Computed values

According to DFT (PBEsol), Li2CdI4 (space group Cmmm) has a static dielectric constant of 12.6.
According to SevenNet-l3i5+D3(BJ) (machine-learned potential), BeTe (space group P-3m1) (remark: without LO-TO splitting) has a highest zone-center phonon of 515 cm⁻¹. When BeTe (F-43m) is measured, the highest zone-centre phonon is 461 cm⁻¹ (film, Raman scattering).